- YAlF6 (Fm-3m): PBEsol calculated energy gap 7.4 eV
- LiTaPtZn (F-43m): HSE06 calculated lowest direct bandgap 1.635 eV
- CdZnGeSe₄ (I-4), +2.4% uniaxial strain along [100], other dimensions held: rSCAN calculated lowest direct bandgap 1.225 eV
- ZnScTlSSe₃ (P1): PBEsol atomic volume 26 Å³ per atom
- ZnLaRu₂Ge₂ (P4mm): r2SCAN+rVV10 atomic volume 19 Å³ per atom
- ordered AuBr₀.₅I₀.₅ (P-42₁m): PET-MAD-S 1.6+D3(BJ) (machine-learned potential) softest optical mode frequency at q = 0 (negative if unstable) 21.56 cm-1
- La₃YSb₄ (Cmmm): HSE06 ΔE_f -1.5 eV per atom
- BaAgBiSe3 (P21/m): r2SCAN ΔE_f -1.0 eV per atom
- B₄P₂AsSb (P-4m2): HISS bulk modulus B_0 155 GPa
- ordered PbS₀.₂Se₀.₄Te₀.₄ (R-3m): r2SCAN calculated energy gap 0.7 eV
- Sr₂PdZnN (P4/mmm): PET-MAD-S 1.6 (machine-learned potential) isotropic shear modulus μ (Hill approximation) 36.10 GPa, VRH-averaged elastic modulus E 90.74 GPa, C11 114.0 GPa, C12 26.99 GPa, C13 34.91 GPa, C33 142.2 GPa
- CsRb₂BiF₆ (R3): r2SCAN calculated lowest direct bandgap 5.326 eV
- RuCu (Pmma): r2SCAN+rVV10 (remark: doubtful) density of states N(E) averaged over approximately E_F ± 0.2 eV 0.893 states/eV per atom, mean Fermi speed 3.147 10⁵ m/s
- wurtzite cadmium sulphide: PBEsol lattice thermal conductivity at 300 K, averaged over x, y and z 14.41 W/m-K, κ_lat ⊥ c at 300 K 14.22 W/m-K, lattice thermal conductivity κ_L along c at 300 K 14.79 W/m-K, mean phonon thermal conductivity κ_ph at 300 K, excluding phonon-isotope scattering 15.19 W/m-K; vs experimental value: thermal conductivity 20 W/(m K) (283 K, handbook value), thermal conductivity 14 W/(m K) (greenockite, in the basal plane), thermal conductivity 20 W/(m K) (along c, 300 K)
- NiCuIn₄ (P4/mmm): r2SCAN+rVV10 density of states N(E) averaged over approximately E_F ± 0.2 eV 0.334 states/eV per atom
- YCd₂SbO₆ (R3): HSE06 calculated energy gap 3.5 eV
- Al₄BAs₅ (R3m): HISS calculated energy gap 1.4 eV
- ordered Mg₀.₅Cd₀.₂₅Zn₀.₂₅O (R-3m): MACE-MPA-0 (machine-learned potential) C44 58.37 GPa, isotropic Poisson ratio (VRH) 0.298, longitudinal sound velocity v_l (polycrystalline) 6.486 km s⁻¹, isotropic aggregate V_S 3.478 km s⁻¹, Θ_D (elastic) 524.5 K
- CaGaN (P4/nmm): PET-OMAD-S (machine-learned potential) atomic volume 16 Å³ per atom; vs experimental value: volume 16.05 Å³/atom (diffraction)
- HfV2S4Se2 (P-3m1), on the lattice of HfZr2S4Se2: r2SCAN+D3(BJ) average nearest-neighbor distance ⟨d_NN⟩ 2.504 Å, mean distance d_avg of the 6 nearest atoms from the V site 2.511 Å
- TaCu₃ (Pm-3m), on the lattice of TaCo3: HSE06 (remark: without LO-TO splitting) maximum zone-center phonon frequency (no LO-TO splitting) 247 cm-1
- villiaumite (sodium fluoride): AFQMC atomic volume 12 Å³ per atom; vs experimental value: volume 12.49 Å³/atom (341 K, diffraction)
- ordered Mg₀.₅Hg₀.₂₅Zn₀.₂₅Te₀.₇₅Se₀.₂₅ (Pm): r2SCAN (remark: doubtful) static dielectric constant κ 11
- Y₂SiGeO₇ (P2₁/m): SOGGA11 mean electronic dielectric constant ε_∞ 3.235, static refractive index n(0) averaged over directions 1.799